Crystal  Symmetry  System  lab value  Theory  Remark  Result
cubic Ba2UCoO6  Fm-3m, #225  -  -  MACE-MPA-0 (machine-learned potential)  -  volume per atom 15.2 Å³/atom
orthorhombic Co4Ta2Si3Ge  Amm2, #38  -  -  r2SCAN+rVV10  -  volume per atom 12.6 Å³/atom
rhombohedral In4NAs2Sb  R3m, #160  -3% uniaxial strain along [0001], other dimensions held  -  r²SCAN  -  electronic density of states near the Fermi level (within about 0.2 eV) 0.108 states/eV per atom; energy relative to the unstrained structure 9.612 meV per atom; uniaxial stress (tension positive) -3.767 GPa
RbNaAg2Se2  C2/m  -  -  r²SCAN  -  electron band mass 0.52 m0
trigonal InMgTiCl6  P312, #149  -  -  SevenNet-l3i5 (machine-learned potential)  -  G_VRH 7.62 GPa; VRH Young's modulus 19.89 GPa; stiffness matrix element C11 37.40 GPa; stiffness matrix element C12 16.48 GPa; stiffness matrix element C13 10.34 GPa; stiffness matrix element C33 17.83 GPa
GaAlPAs  P3m1  -  -  GGA-PBEsol  -  unit cell dimension a 3.923 Å; unit-cell parameter c 6.455 Å; volumetric mass density 3.910 g/cc; average nearest-neighbour interatomic distance 2.387 Å; shortest Al nearest-neighbour distance 2.385 Å; first-shell Al bond distance (max.) 2.468 Å
monoclinic MnS6F2  C2/m, #12  spins ferromagnetic  -  BEEF-vdW  doubtful: it includes the strain energy of another functional's geometry  formation energy per atom -0.69 eV/atom
CaLaPt2Si4  Amm2  -  -  GGA-PBEsol  -  incompressibility 117 GPa
cubic zinc polonide  Fm-3m, #225  -  -  GGA-PBEsol  -  formation energy per atom 0.01 eV/atom
monoclinic Mg2Au3Ag4  C2/m, #12  -  -  SevenNet-0 (machine-learned potential)  -  incompressibility 88 GPa
Ca3GeO  Imma  -  -  HSE  -  first-shell Ca bond distance (max.) 2.369 Å
2H-zinc monosulfide  -  +1.5% biaxial strain in the (11-20) plane  unstrained ZnS (F-43m): highest zone-centre phonon = 278 cm⁻¹ (at 16 K, by Raman scattering)  CHGNet 0.3.0 (machine-learned potential)  without LO-TO splitting  highest phonon wavenumber at q = 0 (without LO–TO splitting) 270 cm^-1
rhombohedral CaCu2Ga  R-3m, #166  -  -  r2SCAN+D4  -  theoretical VBM–CBM gap 0.00 eV
orthorhombic Fe2LaO  Imma, #74  -  -  SOGGA11  doubtful: it includes the strain energy of another functional's geometry  formation energy per atom -0.57 eV/atom
orthorhombic Mg2CdHg2Te5  C222_1, #20  -  -  MGGAC  -  electron band mass 0.17 m0
trigonal Ga5InP4Sb2  P3m1, #156  -  -  GGA-PBEsol  -  formation energy per atom -0.20 eV/atom